Calculated properties

With PET-OMAD-S (machine-learned potential), we obtain for SrSc<sub>2</sub>ZrO<sub>6</sub> [P-3m1] a single-crystal elastic constant C44 of 51.64 GPa, a Voigt-Reuss-Hill Poisson ratio ν<sub>VRH</sub> of 0.339, a longitudinal wave speed c<sub>L</sub> in a polycrystal of 6.892 km/s, a transverse wave speed c<sub>T</sub> in a polycrystalline solid of 3.404 km/s and an elastic Debye temperature θ<sub>D</sub> of 478.8 K.

With DFT (r2SCAN), we obtain for rock-salt indium(II) telluride (-2.4% biaxial strain in the (111) plane) a theoretical band gap E<sub>g</sub> of 0.0 eV. Experiment gives unstrained InTe (I4/mcm) a band gap of 0.22 eV (polycrystal, optical absorption).

Calculations on barium trisulfide [Cmcm] with PET-OMAD-S (machine-learned potential) yield a bulk modulus K of 23 GPa.

Calculations on Na3Ag3Sb2 [R-3m] with DFT (PBEsol) yield a mean atomic volume of 25 Å³ per atom.

Calculations on Lu<sub>2</sub>NBi [P4/nmm] (on the lattice of La2NBi) with DFT (r2SCAN) yield a lowest optical-branch frequency at the BZ center (negative for an imaginary mode) of -51.21 cm⁻¹.

With DFT (PBEsol), we obtain for LaY<sub>3</sub>Sb<sub>2</sub>Se<sub>2</sub> [Pm] (-1% biaxial strain in the (100) plane) (remark: without LO-TO splitting) a highest-frequency Γ mode without LO–TO splitting of 196 cm⁻¹.

Calculations on CsNa<sub>2</sub>P [R-3m] with DFT (PBEsol) yield a bulk modulus K of 14 GPa.

Calculations on YVS<sub>4</sub> [I4<sub>1</sub>/amd] with MS2 yield a theoretical band gap E<sub>g</sub> of 0.9 eV.

Calculations on LaCaSi<sub>4</sub> [I-4m2] with r2SCAN+SOC yield a heat of formation of -0.6 eV atom⁻¹.

Calculations on LaAgF<sub>4</sub> [P4/mmm] with hybrid DFT (HSE06) yield a unit cell dimension a of 4.073 angstrom, a c of 5.890 angstrom, a mass per unit volume of 5.484 g/cm3 and an average nearest-neighbour interatomic distance of 2.459 angstrom.

Calculations on BaZnGa<sub>2</sub>Al [I-4m2] (+2% uniaxial strain along [001]) with DFT (PBEsol) yield a near-Fermi-level density of states (DOS, window half-width ≈ 0.2 eV) of 0.314 states/eV per atom, an energy relative to the unstrained structure of 1.715 meV atom⁻¹ and a longitudinal stress in uniaxial tension (+) or compression (−) of 1.303 GPa.

Calculations on CdHg<sub>2</sub>ZnTe<sub>4</sub> [P-4m2] (-2% biaxial strain in the (110) plane) with hybrid DFT (HSE06) yield a lowest optical-branch frequency at the BZ center (negative for an imaginary mode) of 24.72 cm⁻¹.

With hybrid DFT (HSE06), we obtain for TiGe [Imm2] (on the lattice of SnGe) a largest single-site spin moment (m<sub>max</sub>) of 1.411 μB.

With HSEsol, we obtain for V<sub>2</sub>In [I4/mmm] a mean atomic volume of 15 Å³ per atom.

With rev-vdW-DF2, we obtain for Cd<sub>5</sub>ZnSeS<sub>3</sub>Te<sub>2</sub> [Cm] a mean atomic volume of 29 Å³ per atom.

Calculations on K<sub>3</sub>VS<sub>2</sub>Se<sub>2</sub> [Cmm2] with DFT (PBEsol) yield a mean atomic volume of 57 Å³ per atom.